Calculated properties

r2SCAN+rVV10 run on SrPbCdO2Br2 (Cm, monoclinic) finished: mean atomic volume = 22.7 Å3/atom
GFN1-xTB (tight binding) run on In5NP2As2 (R3m, rhombohedral), at a pressure of 4 GPa finished: mean atomic volume = 23.5 Å3/atom
MACE-MPA-0+D3(BJ) (machine-learned potential) run on Ga4Te3Se (P3m1, trigonal) finished: mean atomic volume = 28.2 Å3/atom
HSE06 hybrid DFT run on CsGaAsH (P3m1) finished: mean atomic volume = 24.8 Å3/atom
r2SCAN meta-GGA run on Na2Al2SeS3 (P1) finished: mean atomic volume = 22.9 Å3/atom
GGA-PBEsol run on rock-salt SnAs (Fm-3m, cubic), at a pressure of 1 GPa finished: mean atomic volume = 23.0 Å3/atom
MACE-MPA-0 (machine-learned potential) run on Mg2GeO4 (Imma), at 8 GPa finished: mean atomic volume = 10.2 Å3/atom [measured: Mg2GeO4 (Fd-3m) at ambient pressure: volume = 10.01 Å³/atom (diffraction)]
DFT-LDA run on WMnRuAl (F-43m, cubic) finished: mean atomic volume = 12.9 Å3/atom
PET-MAD-S 1.6 (machine-learned potential) run on Li4AgCl5 (R3m, rhombohedral), -1% axial strain in the [1-100] direction finished: mean atomic volume = 21.6 Å3/atom
PET-MAD-S 1.6 (machine-learned potential) run on ScAlN2 (C2/m, monoclinic) finished: mean atomic volume = 11.6 Å3/atom
r2SCAN meta-GGA run on Ru3Ni2Al5 (P2/m) finished: mean atomic volume = 12.7 Å3/atom
DFT-LDA run on CaHgBr2 (R-3m, rhombohedral) finished: mean atomic volume = 31.0 Å3/atom
GGA-PBEsol run on Li2CuSbS4 (I-4, tetragonal) finished: mean atomic volume = 20.5 Å3/atom
PET-MAD-S 1.6 (machine-learned potential) run on Y3Zr3Sb2As4 (P-1, triclinic) finished: mean atomic volume = 23.7 Å3/atom
r2SCAN meta-GGA run on CaMg6Sc (P-6m2, hexagonal) finished: mean atomic volume = 24.6 Å3/atom
r2SCAN0 run on BaSr2Pb3Se4S2 (C2, monoclinic) finished: mean atomic volume = 30.0 Å3/atom
PET-OMAD-S (machine-learned potential) run on Pt2CuIn (I4/mmm) finished: mean atomic volume = 15.2 Å3/atom
HSE06 hybrid DFT run on BaCdPt2Ga (I-4m2) finished: mean atomic volume = 22.8 Å3/atom
GGA-PBEsol run on AgInTe2 (R3m, rhombohedral) finished: mean atomic volume = 33.1 Å3/atom [measured: AgInTe2 (I-42d): volume = 33.02 Å³/atom (diffraction)]
PET-OMAD-S (machine-learned potential) run on Cs4AuBr3 (Cmmm, orthorhombic) finished: mean atomic volume = 46.1 Å3/atom
DFT-LDA run on CdPbSSe (R3m, rhombohedral) finished: mean atomic volume = 29.7 Å3/atom
r2SCAN meta-GGA run on ScCuSe2 (P-3m1, trigonal) finished: mean atomic volume = 19.3 Å3/atom
vdW-DF2 run on MoWS4 (P-6m2) finished: mean atomic volume = 20.1 Å3/atom
SOGGA run on akimotoite (MgSiO3) (R-3, rhombohedral), +1.5% axial strain in the [0001] direction finished: mean atomic volume = 8.9 Å3/atom [measured: unstrained MgSiO3 (R-3): volume = 8.75 Å³/atom (diffraction)]